We ran PBEsol on Heusler Mn2VAl (Fm-3m) and found that its volume per atom is 11.8 Å³ per atom. We ran vdW-DF3-opt2 on CuLaOSe (No. 129) and found that its volume per atom is 17.8 Å³ per atom. Experimentally, it has a volume of 18.19 Å³/atom (diffraction). When KB3O5 (No. 14) is calculated with r²SCAN+D4, the volume per atom is 11.9 Å³ per atom. When Ba3P3O10Cl (No. 29) is calculated with rVV10, the volume per atom is 16.8 Å³ per atom. Measurements on it find a volume of 16.64 Å³/atom (293 K, diffraction). When diamond-cubic Ge (Fd-3m) is calculated with MS2, the volume per atom is 22.4 Å³ per atom. In experiments on Ge (Fd-3m), the volume is 22.63 Å³/atom (diffraction). When monoclinic NiP2 (C2/c) is calculated with LAK, the volume per atom is 15.5 Å³ per atom. As measured, it has a volume of 14.59 Å³/atom (diffraction). When full-Heusler MnCo2Ge is calculated with r²SCAN+D4, the volume per atom is 11.4 Å³ per atom. When defect chalcopyrite In2HgSe4 is calculated with r²SCAN+D3, the volume per atom is 28.7 Å³ per atom. Measurements on it find a volume of 28.00 Å³/atom (diffraction). We ran PBE on In4Ba5Te4S7 (No. 44) and found that its volume per atom is 32.8 Å³ per atom. As measured, it has a volume of 31.43 Å³/atom (293 K, diffraction). We ran vdW-DF2 on Re2O7 (No. 19) and found that its volume per atom is 15.6 Å³ per atom. Measurements on Re2O7 (P212121) find a volume of 14.38 Å³/atom (diffraction). We ran HSE06+D3 on rock-salt BaTe (No. 225) and found that its volume per atom is 41.2 Å³ per atom. As measured, BaTe (Fm-3m) has a volume of 42.62 Å³/atom (diffraction). When chalcopyrite GaAgSe2 is calculated with PBE+D3, the volume per atom is 24.7 Å³ per atom. In the lab, it shows a volume of 24.26 Å³/atom (diffraction).